Computed values

Calculations on a (100)-oriented film of TiZr (about 8 Å thick ({11-20} on the underlying hexagonal axes)) with RPBE yield a work function of 3.0 eV.
With r2SCAN, we obtain for the (100) surface of TaWSi4 (C2/m) (8.0 Å film) a work function of 4.3 eV.
Calculations on the (010) surface plane of orthorhombic TiTaSi4 (Amm2, orthorhombic) (5.3 Å film) with PBEsol yield a work function of 4.7 eV.
With PBEsol, we obtain for the (11-20) surface plane of hexagonal Ti4CoAlN2 (P-6m2, hexagonal) (4.4 Å film) a work function of 3.7 eV.
With LDA, we obtain for the (100) surface plane of orthorhombic Mo2CSi (Pmn2_1, orthorhombic) (7.5 Å film) a work function of 4.8 eV.
Calculations on a sheet of TiSn2S3Se3 (R3) (3 layers) with PBE+D3(BJ) (remark: doubtful) yield a work function of 6.0 eV.
Calculations on the (100) surface of BaPb (Cmcm) (5.3 Å film) with PBEsol yield a work function of 2.3 eV.
With LDA, we obtain for the (100) surface plane of tetragonal TiMoC (I-4m2, tetragonal) (6.3 Å film) a work function of 4.3 eV.
With r2SCAN, we obtain for the (100) surface of Ag2In5 (C2/m) (5.0 Å film) a work function of 4.1 eV.
Calculations on the (101) surface plane of phi-AgIn2 (I4/mcm, tetragonal) (4.5 Å film) with WC yield a work function of 3.9 eV.
With PBEsol+D3(BJ), we obtain for the (110) surface of beta-brass (CuZn) (Pm-3m) (14.7 Å film) a work function of 4.7 eV.
Calculations on the (11-20) surface plane of rhombohedral ZrSiC2 (R3m, rhombohedral) (5.0 Å film) with PBE yield a work function of 3.6 eV.
With PBE+D3(BJ), we obtain for the (10-10) surface plane of trigonal Li5Al4 (P-3m1, trigonal) (11.5 Å film) a work function of 3.4 eV.
Calculations on the (100) surface of MgZn2O3 (C2/m) (4.5 Å film) with LDA yield a work function of 4.6 eV.
Calculations on the (010) surface plane of orthorhombic HfWO4 (Pmmm, orthorhombic) (17.1 Å film) with PBEsol yield a work function of 3.3 eV.
With PBEsol, we obtain for the (0001) surface of Pb3Sn (P63/mmc) (5.6 Å film) a work function of 4.0 eV.
With MS2, we obtain for a (110)-oriented film of HfRu (about 9 Å thick) a work function of 4.5 eV.
Calculations on N substituting for C in a sheet of C (under +1.5% of biaxial strain in its plane, 5.56% N) with PBEsol yield a work function of 3.5 eV.
Calculations on the (110) surface of MnFe (P4/mmm) (8.6 Å film) with PBEsol (remark: doubtful) yield a work function of 4.9 eV.
Calculations on the (110) surface plane of L21 Co2FeSi (4.0 Å film) with PBE yield a work function of 4.7 eV.
Calculations on the (010) surface plane of α-MoGe2 (3.5 Å film) with PBE yield a work function of 4.4 eV.
Calculations on the (11-20) surface of NiCuAl3 (P-3m1) (4.1 Å film) with r2SCAN yield a work function of 4.7 eV.
With PBE, we obtain for the (100) surface plane of tetragonal MgIn3 (I4/mmm, tetragonal) (9.2 Å film) a work function of 4.0 eV.
With PBEsol, we obtain for the (11-20) surface plane of rhombohedral NiPt (R-3m, rhombohedral) (4.0 Å film) a work function of 5.0 eV.
Calculations on a bismuth-on-tin substitution in a sheet of SnSb2Te4 (under +1% of biaxial strain in its plane, 1 in 4) with HSE06 yield a work function of 4.1 eV.
With PW91, we obtain for the (11-20) surface plane of rhombohedral PdAuAl4 (R-3m, rhombohedral) (8.5 Å film) a work function of 4.5 eV.
With revPBE, we obtain for a freestanding sheet of 1T-TaS2 (1 layer) a work function of 5.0 eV. Experimentally, TaS2 (P-3m1) has a work function of 5.2 eV.
With PBE, we obtain for a neutral vacancy on the tellurium sublattice (next to 2 Ti and 1 Zr) in a sheet of ZrTiSe2Te2 (36-atom cell) (remark: doubtful) a work function of 4.9 eV.
Calculations on the (11-20) surface plane of alpha-Bi (13.7 Å film) with PBEsol yield a work function of 3.9 eV. When Bi (R-3m) is measured, the work function is 4.4 eV (average over several experimental determinations).
Calculations on the (10-10) surface plane of trigonal HfZr2N3 (P-3m1, trigonal) (8.3 Å film) with vdW-DF-C09 yield a work function of 3.4 eV.
With PBEsol, we obtain for the (101) surface of LaMn2Ge2 (I4/mmm) (7.5 Å film) a work function of 4.4 eV.
With PBE, we obtain for the (100) surface of Pd4S (P-421c) (7.7 Å film) a work function of 4.7 eV.